Calculated properties

| compound | space group | case | method | remark | result | experiment |
|---|---|---|---|---|---|---|
| ordered In0.25Ga0.75Se0.25S0.75 | #156 | - | PBE+D3(BJ) | - | unit-cell edge length a 3.703 angstrom; unit-cell parameter c 15.79 angstrom; theoretical density 4.419 g/cm³; ⟨d_NN⟩ 2.426 angstrom; min. In–1NN distance 2.497 angstrom; maximum first-shell In–neighbour separation r_max 2.619 angstrom | - |
| PbFe2SnO6 | P4/mmm | at 6 GPa | DFT (PBEsol) | - | unit-cell edge length a 3.764 angstrom; unit-cell parameter c 7.517 angstrom; theoretical density 8.321 g/cm³; ⟨d_NN⟩ 2.028 angstrom | - |
| BiF3 | Pnma | -3% biaxial strain in the (001) plane | DFT (PBE) | - | unit-cell edge length a 6.354 angstrom; b-axis length 6.892 angstrom; unit-cell parameter c 5.373 angstrom; theoretical density 7.509 g/cm³; ⟨d_NN⟩ 2.293 angstrom; min. F–1NN distance 2.247 angstrom | BiF3 (Pnma): a = 6.56, b = 7.017, c = 4.845 Å (powder XRD, on the paper's own axes); unstrained BiF3 (phase not stated): density = 8.25 g/cm³ (293 K) |
| ordered AlSe0.5S0.5 | #187 | (0001) plane strained biaxially by -2.25% | PBE+D3(BJ) | - | unit-cell edge length a 3.555 angstrom; unit-cell parameter c 16.20 angstrom; theoretical density 3.090 g/cm³; ⟨d_NN⟩ 2.360 angstrom; min. Al–1NN distance 2.313 angstrom; maximum first-shell Al–neighbour separation r_max 2.574 angstrom | - |
| Fe2Mo | #194 | - | DFT (PBE) | doubtful | unit-cell edge length a 4.667 angstrom; unit-cell parameter c 7.793 angstrom; theoretical density 9.384 g/cm³; ⟨d_NN⟩ 2.445 angstrom; min. Mo–1NN distance 2.725 angstrom; maximum first-shell Mo–neighbour separation r_max 2.904 angstrom | a = 4.73, c = 7.76 Å (powder) |
| Cs4Co3ZnF12 | #5 | - | PBE+U | - | unit-cell edge length a 10.79 angstrom; b-axis length 6.229 angstrom; unit-cell parameter c 10.69 angstrom; angle between the a and c axes of the conventional cell 109.6 deg | - |
| ordered ScTa0.5Nb0.5O4 | #3 | uniaxially strained by -1.5% along [001] | r2SCAN meta-GGA | - | unit-cell edge length a 4.855 angstrom; b-axis length 5.712 angstrom; unit-cell parameter c 5.037 angstrom; theoretical density 5.846 g/cm³; ⟨d_NN⟩ 1.946 angstrom; min. O–1NN distance 1.877 angstrom | - |
| Ti4CrAlN2 | P-6m2 | -0.5% uniaxial strain along [0001] | DFT (PBEsol) | - | unit-cell edge length a 2.937 angstrom; unit-cell parameter c 13.35 angstrom; theoretical density 4.970 g/cm³; ⟨d_NN⟩ 2.231 angstrom; min. Cr–1NN distance 2.701 angstrom; maximum first-shell Cr–neighbour separation r_max 2.937 angstrom | - |
| Sr2TaSnO6 | #123 | P = 2.5 GPa | DFT (PBE) | - | unit-cell edge length a 4.100 angstrom; unit-cell parameter c 8.267 angstrom; theoretical density 6.821 g/cm³; ⟨d_NN⟩ 2.186 angstrom | - |
| GeSb2SeTe3 | #44 | - | DFT (PBEsol) | - | unit-cell edge length a 5.884 angstrom; b-axis length 6.009 angstrom; unit-cell parameter c 11.90 angstrom; theoretical density 6.139 g/cm³; ⟨d_NN⟩ 2.781 angstrom | - |
| LaNiAl2 | Cmmm | -0.75% biaxial strain in the (001) plane | DFT (PBEsol) | - | unit-cell edge length a 4.238 angstrom; b-axis length 17.57 angstrom; unit-cell parameter c 4.216 angstrom; theoretical density 5.321 g/cm³; ⟨d_NN⟩ 2.612 angstrom; min. Ni–1NN distance 2.392 angstrom | - |
| ordered Hf0.25Ti0.75O2 | #6 | (001) plane strained biaxially by +2% | DFT (PBEsol) | - | unit-cell edge length a 6.155 angstrom; b-axis length 3.865 angstrom; unit-cell parameter c 8.901 angstrom; theoretical density 3.530 g/cm³; ⟨d_NN⟩ 1.863 angstrom; min. Hf–1NN distance 1.935 angstrom | - |
| HfNiGeSi | #6 | (001) plane strained biaxially by +1.2% | DFT (PBE) | - | unit-cell edge length a 6.201 angstrom; b-axis length 3.104 angstrom; unit-cell parameter c 6.661 angstrom; theoretical density 8.751 g/cm³; ⟨d_NN⟩ 2.473 angstrom; min. Si–1NN distance 2.324 angstrom | - |
| Pb2SbNbO6 | #38 | (001) plane strained biaxially by +0.8% | DFT (PBEsol) | - | unit-cell edge length a 6.078 angstrom; b-axis length 4.008 angstrom; unit-cell parameter c 12.92 angstrom; theoretical density 7.650 g/cm³; ⟨d_NN⟩ 2.063 angstrom; min. Sb–1NN distance 2.017 angstrom | - |
| Si8Ge3C3Sn2 | #156 | uniaxially strained by +1% along [0001] | DFT (PBE) | - | unit-cell edge length a 3.711 angstrom; unit-cell parameter c 25.38 angstrom; theoretical density 3.929 g/cm³; ⟨d_NN⟩ 2.204 angstrom; min. C–1NN distance 1.890 angstrom; maximum first-shell C–neighbour separation r_max 2.237 angstrom | - |
| Ca2Co7P4 | Pmn21 | - | DFT (PBE) | - | unit-cell edge length a 3.638 angstrom; b-axis length 9.112 angstrom; unit-cell parameter c 10.25 angstrom | - |
| ordered Sn1.5Si1.5Ge2C | #25 | (100) plane strained biaxially by +2% | r2SCAN meta-GGA | - | unit-cell edge length a 3.740 angstrom; b-axis length 3.955 angstrom; unit-cell parameter c 16.68 angstrom; theoretical density 5.082 g/cm³; ⟨d_NN⟩ 2.322 angstrom; min. Ge–1NN distance 2.371 angstrom | - |
| Pt2Ni2SiGe3 | Pm | +3% biaxial strain in the (010) plane | r2SCAN meta-GGA | - | unit-cell edge length a 5.643 angstrom; b-axis length 3.453 angstrom; unit-cell parameter c 6.162 angstrom; theoretical density 10.42 g/cm³; ⟨d_NN⟩ 2.408 angstrom; min. Si–1NN distance 2.336 angstrom | - |
| WRu3 | #194 | - | DFT (PBEsol) | - | unit-cell edge length a 5.446 angstrom; unit-cell parameter c 4.325 angstrom; theoretical density 14.56 g/cm³; ⟨d_NN⟩ 2.673 angstrom | - |
| BaMg2FeCu8 | #194 | - | DFT (PBE) | - | unit-cell edge length a 5.202 angstrom; unit-cell parameter c 16.22 angstrom | - |
| Rb2N2O3Se2S | #6 | (001) plane strained biaxially by -0.8% | DFT (PBEsol) | - | unit-cell edge length a 5.619 angstrom; b-axis length 6.210 angstrom; unit-cell parameter c 6.764 angstrom; theoretical density 3.090 g/cm³; ⟨d_NN⟩ 1.772 angstrom; min. N–1NN distance 1.242 angstrom | - |
| AlSn | #187 | - | DFT (PBE) | - | unit-cell edge length a 4.268 angstrom; unit-cell parameter c 3.219 angstrom; theoretical density 4.765 g/cm³; ⟨d_NN⟩ 2.943 angstrom; min. Al–1NN distance 2.943 angstrom; maximum first-shell Al–neighbour separation r_max 3.219 angstrom | - |
| Zr4Cu4HgGe | #65 | (010) plane strained biaxially by -0.5% | DFT (PBEsol) | - | unit-cell edge length a 4.124 angstrom; b-axis length 13.17 angstrom; unit-cell parameter c 6.122 angstrom; theoretical density 8.915 g/cm³; ⟨d_NN⟩ 2.602 angstrom; min. Zr–1NN distance 2.744 angstrom | - |
| ZrNbN2 | #123 | - | DFT (PBE) | - | unit-cell edge length a 3.187 angstrom; unit-cell parameter c 4.509 angstrom; theoretical density 7.692 g/cm³; ⟨d_NN⟩ 2.254 angstrom; min. N–1NN distance 2.254 angstrom; maximum first-shell N–neighbour separation r_max 2.254 angstrom | - |
| TaNbO5 | #12 | - | DFT (PBE) | - | unit-cell edge length a 13.71 angstrom; b-axis length 7.771 angstrom; unit-cell parameter c 3.861 angstrom; theoretical density 5.954 g/cm³; ⟨d_NN⟩ 1.942 angstrom; angle between the a and c axes of the conventional cell 106.2 deg | - |
| W4VN5 | #87 | P = 3 GPa | DFT (PBEsol) | - | unit-cell edge length a 6.828 angstrom; unit-cell parameter c 4.218 angstrom; theoretical density 14.46 g/cm³; ⟨d_NN⟩ 2.095 angstrom | - |
| CaCdBiF | #129 | - | r2SCAN meta-GGA | - | unit-cell edge length a 4.384 angstrom; unit-cell parameter c 9.478 angstrom; theoretical density 6.936 g/cm³; ⟨d_NN⟩ 2.711 angstrom | - |
| RuTaO4 | #65 | P = 15 GPa | DFT (PBEsol) | - | unit-cell edge length a 6.346 angstrom; b-axis length 6.447 angstrom; unit-cell parameter c 3.087 angstrom; theoretical density 9.098 g/cm³; ⟨d_NN⟩ 1.961 angstrom; ⟨d⟩ from the Ru site to its 6 NNs 1.968 angstrom | - |
| Na2MgPb | #194 | - | DFT (PBEsol) | - | unit-cell edge length a 5.084 angstrom; unit-cell parameter c 10.06 angstrom; theoretical density 4.091 g/cm³; ⟨d_NN⟩ 3.126 angstrom | a = 5.11, c = 10.171 Å (293 K, diffraction) |
| Gd3SbO7 | Cmcm | - | PBE+U | - | unit-cell edge length a 7.582 angstrom; b-axis length 10.73 angstrom; unit-cell parameter c 7.629 angstrom | - |
| ordered In0.5Al0.5N | #26 | - | DFT (PBEsol) | - | unit-cell edge length a 3.295 angstrom; b-axis length 5.759 angstrom; unit-cell parameter c 5.376 angstrom; theoretical density 5.528 g/cm³; ⟨d_NN⟩ 1.958 angstrom | - |
| Ti2AgCu | #99 | - | DFT (PBEsol) | - | unit-cell edge length a 3.153 angstrom; unit-cell parameter c 6.079 angstrom; theoretical density 7.342 g/cm³; ⟨d_NN⟩ 2.661 angstrom | - |